* bismuth diselenide [C2/m]: r²SCAN+D3(BJ) hole mass (harmonic mean over directions) 0.245 m_e
* intermetallic Ti4Ru2NiAl9 [P4mm]: GGA-PBEsol elastic constant C33 186.1 GPa, elastic constant C44 101.6 GPa, Poisson's ratio (Hill average) 0.288, longitudinal speed of sound in a polycrystal 6.840 km/s, transverse speed of sound in a polycrystal 3.734 km/s, elastic Debye temperature 507.2 K
* zirconium molybdenum tin selenide (Zr2MoSn2Se10) [P3m1]: v2-sregTM density of states within about 0.4 eV of the Fermi level 0.262 states/eV per atom
* intermetallic CoPtPd2 [I-4m2], with the lattice vectors of CoPtNi2: HSE (remark: doubtful: the run may have ended in a false, metastable or unconverged electronic or spin state) density of states within about 0.2 eV of the Fermi level 0.653 states/eV per atom, spin polarisation near the Fermi level -55.06 %
* Cs2MgGeS4 [I-42m]: r²SCAN (remark: doubtful) electron effective mass 0.47 electron masses
* intermetallic Cd4Pd2GaAl [P-6m2], (0001) in-plane biaxial strain of +2.4%: SevenNet-l3i5 (machine-learned potential) energy relative to the unstrained cell 9.722 meV/atom, mean in-plane stress, positive in tension 3.333 GPa
* C6Br6 [P21/c]: vdW-DF-cx calculated band gap 2.5 eV
* intermetallic Cr3Pd [Pm-3n]: r²SCAN density 8.841 g/cm³, mean distance to the nearest neighbour 2.378 Å, lattice constant a 4.619 Å, mean distance from the Cr site to its 14 nearest neighbours 2.684 Å
* tin germanide (Sn2Ge) [Fm-3m]: rSCAN volume 28 Å³ per atom
* orthorhombic lanthanum tantalate, strained +0.75% in shear between [001] and [100]: GGA-PBEsol (remark: doubtful) hole mass (harmonic mean over directions) 2.327 m_e
* TaMnPd6 [P4/mmm], at 5 GPa: r²SCAN-L magnetic moment 0.6 μB per atom
* AlB2-type TiB2 [P6/mmm], +3.6% uniaxial strain along [11-20]: PBEsol+DMFT largest lasting moment of a d shell in the paramagnet 0.053 μB, largest instantaneous moment of a d shell 1.553 μB, mass enhancement of the quasiparticles 1.087
* Si3CO8 [C2]: r²SCAN volume 14 Å³ per atom
* C8H6N2O2S4 [P-1]: r²SCAN+rVV10 electron effective mass 1.08 electron masses
* In3Al5Sb7As [R3m]: PET-MAD-S 1.6+D3(BJ) (machine-learned potential) volume 30 Å³ per atom
* IrCu5 [R32], -0.75% biaxial strain in the (10-10) plane: HSE volume 12 Å³ per atom
* C14 TiCr2 [P63/mmc], -3% biaxial strain in the (0001) plane: HSE density of states within about 0.4 eV of the Fermi level 0.465 states/eV per atom, energy relative to the unstrained cell 26.71 meV/atom, mean in-plane stress, positive in tension -10.82 GPa
* lanthanum bismuth sulfide (LaBiS) [P4/nmm], ε_biax = -2.4% in the (001) plane, all other strains zero: v2-sregTM calculated band gap 0.0 eV
* tantalum niobium tungsten carbide (Ta3NbW2C3) [P3m1], ordered, space group P3m1, 25% unlike pairs: HSEsol density of states within about 0.4 eV of the Fermi level 0.283 states/eV per atom
* ordered Zn0.5Cd0.5Se [R3m]: Stillinger-Weber (force field) elastic constant C44 24.40 GPa, Poisson's ratio (Hill average) 0.286, longitudinal speed of sound in a polycrystal 4.247 km/s, transverse speed of sound in a polycrystal 2.323 km/s, elastic Debye temperature 263.5 K
* Cd6Si2NF [Fm-3m]: GGA-PBEsol lowest optical phonon at the zone centre (negative if imaginary) -88.86 cm⁻¹
* intermetallic FePdPt2Ni4 [P-4m2]: r²SCAN magnetic moment 0.9 μB per atom
* In2Al6P5As3 [P3m1]: PET-OMAD-S (machine-learned potential) lowest optical phonon at the zone centre (negative if imaginary) 29.83 cm⁻¹
* tantalum tungsten nitride (Ta2WN3) [P-6], with the lattice vectors of Ta2NbN3: r²SCAN density of states within about 0.2 eV of the Fermi level 0.372 states/eV per atom
* Nb2Si3C5 [I-4m2]: MACE-MPA-0 (machine-learned potential) shear modulus (Hill average) 63.28 GPa, Young's modulus (Hill average) 170.4 GPa, elastic constant C11 322.9 GPa, elastic constant C12 70.95 GPa, elastic constant C13 147.9 GPa, elastic constant C33 284.4 GPa
* molybdenum rhenium selenide (MoReSe4) [P-6m2]: r²SCAN magnetic moment 0.2 μB per atom
* intermetallic Fe5Ga2Al [I4/mmm], moments aligned ferromagnetically: PBEsol+SOC density of states within about 0.2 eV of the Fermi level 1.146 states/eV per atom, largest spin moment on one atom 2.404 μB, largest orbital moment on one atom, in size 0.048 μB
* bismuth telluride [Imm2]: vdW-DF-C09 calculated band gap 0.0 eV; vs experiment: Bi2Te3 (rhombohedral tetradymite, R-3m): band gap = 0.13 eV (earlier experiments)
* C5H4P2O3Se2 [P-1]: TASK (remark: doubtful) electron effective mass 2.75 electron masses
* corundum-type V2O3 [R-3c], +2% uniaxial strain along [11-20]: r²SCAN magnetic moment 0.8 μB per atom
* Sn2Ta2SSe7 [P3m1], (0001) in-plane biaxial strain of -0.8%: r²SCAN+D3(BJ) density of states within about 0.4 eV of the Fermi level 0.316 states/eV per atom, energy relative to the unstrained cell 1.578 meV/atom, mean in-plane stress, positive in tension -1.320 GPa
* nickel manganese titanium oxide (NiMn2TiO6) [R3]: GGA-PBEsol density 5.390 g/cm³, mean distance to the nearest neighbour 1.900 Å, lattice constant a 4.909 Å, lattice constant c 13.84 Å, mean distance from the Ni site to its 6 nearest neighbours 2.037 Å